DFT results

ordered In0.25Al0.75P0.75As0.25 (Pmm2), +1.5% biaxial strain in the (001) plane
functional: DFT-HSE06
calculated minimum direct band gap: 2.214 eV

orthorhombic cesium lead bromide, -0.8% uniaxial strain along [001]
functional: DFT-r2SCAN
calculated minimum direct band gap: 3.382 eV

VPtAl (F-43m), on the lattice of TaPtAl
functional: WC
remark: doubtful: the gap is so narrow that the bands may be crossed or inverted
calculated minimum direct band gap: 0.091 eV

Ag3CuS2 (R-3m)
functional: LC-ωPBE
calculated minimum direct band gap: 7.181 eV
experiment: Ag3CuS2 (jalpaite, I41/amd): band gap = 1.05 eV (298 K, direct)

CdB2O4 (Cccm), +0.8% uniaxial strain along [100]
functional: LMBJ
calculated minimum direct band gap: 6.053 eV

BiInS3 (Cmc21)
functional: HSE06+D3(BJ)
calculated minimum direct band gap: 2.388 eV
mh* (harmonic average over directions): 0.707 m_e
GH: 6.46 GPa
aggregate Young's modulus Y (VRH): 18.39 GPa
ν (Hill average): 0.423
experiment: BiInS3 (Pnma): band gap = 1.3 eV (film, 500 nm, optical absorption)

tetradymite Bi2Te2S, +1.2% shear strain between [11-20] and [0001]
functional: DFT-HSE06
calculated minimum direct band gap: 0.742 eV
experiment: unstrained Bi2Te2S (R-3m): band gap = 0.22 eV (polycrystal, from the Seebeck coefficient against temperature)

Zn2SiO4-III (Pnma), +1.5% shear strain between [001] and [010]
functional: DFT-r2SCAN
calculated minimum direct band gap: 3.372 eV
experiment: unstrained Zn2SiO4 (willemite, R-3): band gap = 5.4 eV